{"compound": "monoclinic Sr₂Zn₃(PO₄)₂(TeO₃)₂", "space_group": "P2₁/c", "method": "DFT-r2SCAN", "pressure coefficient of the band gap dE_g/dP [meV/GPa]": -2.3, "theoretical change in band gap per unit volumetric strain [eV]": 0.16, "theoretical direct band gap deformation potential ∂E_g,dir/∂ln V [eV]": 0.34, "bulk modulus B [GPa]": 67.8}
{"compound": "triclinic C₂₂H₂₃ClN₂O₃", "space_group": "P1", "method": "r2SCAN+rVV10", "pressure coefficient of the band gap dE_g/dP [meV/GPa]": -18.4, "theoretical change in band gap per unit volumetric strain [eV]": 0.22, "theoretical direct band gap deformation potential ∂E_g,dir/∂ln V [eV]": -0.16, "bulk modulus B [GPa]": 12.2}
{"compound": "monoclinic C₁₄H₁₆Ag₂F₆N₆O₈S₂", "space_group": "C2/m", "method": "r2SCAN+rVV10", "pressure coefficient of the band gap dE_g/dP [meV/GPa]": -30.7, "theoretical change in band gap per unit volumetric strain [eV]": 0.51, "theoretical direct band gap deformation potential ∂E_g,dir/∂ln V [eV]": 0.43, "bulk modulus B [GPa]": 16.8}
{"compound": "orthorhombic NaLaGa₄S₈", "space_group": "Fddd", "method": "DFT-r2SCAN", "pressure coefficient of the band gap dE_g/dP [meV/GPa]": 9.2, "theoretical change in band gap per unit volumetric strain [eV]": -0.36, "theoretical direct band gap deformation potential ∂E_g,dir/∂ln V [eV]": -0.36, "bulk modulus B [GPa]": 39.1}
{"compound": "monoclinic NaBiO₂", "space_group": "C2/c", "method": "DFT-r2SCAN", "pressure coefficient of the band gap dE_g/dP [meV/GPa]": -89.5, "theoretical change in band gap per unit volumetric strain [eV]": 3.75, "theoretical direct band gap deformation potential ∂E_g,dir/∂ln V [eV]": 3.75, "bulk modulus B [GPa]": 41.9}
{"compound": "FeC6H2O4N2·2H2O", "space_group": "P-1", "method": "r2SCAN+rVV10", "pressure coefficient of the band gap dE_g/dP [meV/GPa]": -62.0, "theoretical change in band gap per unit volumetric strain [eV]": 1.19, "theoretical direct band gap deformation potential ∂E_g,dir/∂ln V [eV]": 1.19, "d ln M/d ln V": -0.03, "bulk modulus B [GPa]": 19.2}
{"compound": "PbC4O4", "space_group": "I41/amd", "method": "DFT-r2SCAN", "pressure coefficient of the band gap dE_g/dP [meV/GPa]": -95.8, "theoretical change in band gap per unit volumetric strain [eV]": 4.95, "theoretical direct band gap deformation potential ∂E_g,dir/∂ln V [eV]": 3.33, "bulk modulus B [GPa]": 51.7}
{"compound": "P2Se", "space_group": "Cm", "method": "r2SCAN+rVV10", "pressure coefficient of the band gap dE_g/dP [meV/GPa]": -252, "theoretical change in band gap per unit volumetric strain [eV]": 3.60, "theoretical direct band gap deformation potential ∂E_g,dir/∂ln V [eV]": 2.93, "bulk modulus B [GPa]": 14.3}
{"compound": "orthorhombic La₂AuScTe₅", "space_group": "Cmc2₁", "method": "r2SCAN+rVV10", "pressure coefficient of the band gap dE_g/dP [meV/GPa]": -33.7, "theoretical change in band gap per unit volumetric strain [eV]": 1.90, "theoretical direct band gap deformation potential ∂E_g,dir/∂ln V [eV]": 1.90, "bulk modulus B [GPa]": 56.5}
{"compound": "CeNI", "space_group": "P4/nmm", "method": "r2SCAN+rVV10", "pressure coefficient of the band gap dE_g/dP [meV/GPa]": -4.7, "theoretical change in band gap per unit volumetric strain [eV]": 0.13, "theoretical direct band gap deformation potential ∂E_g,dir/∂ln V [eV]": 0.13, "bulk modulus B [GPa]": 27.8}
{"compound": "tetragonal AgGaO₂", "space_group": "I4̄2d", "method": "DFT-r2SCAN", "pressure coefficient of the band gap dE_g/dP [meV/GPa]": -0.7, "theoretical change in band gap per unit volumetric strain [eV]": 0.08, "theoretical direct band gap deformation potential ∂E_g,dir/∂ln V [eV]": -0.33, "bulk modulus B [GPa]": 110, "experimental value": "AgGaO2 (3-layer polytype, R-3m): bulk modulus 169 GPa (powder, synchrotron XRD to 9.7 GPa)"}
{"compound": "Ba3LuRu2O9", "space_group": "P63/mmc", "method": "DFT-r2SCAN", "pressure coefficient of the band gap dE_g/dP [meV/GPa]": 15.3, "theoretical change in band gap per unit volumetric strain [eV]": -2.06, "d ln M/d ln V": 0.16, "bulk modulus B [GPa]": 134}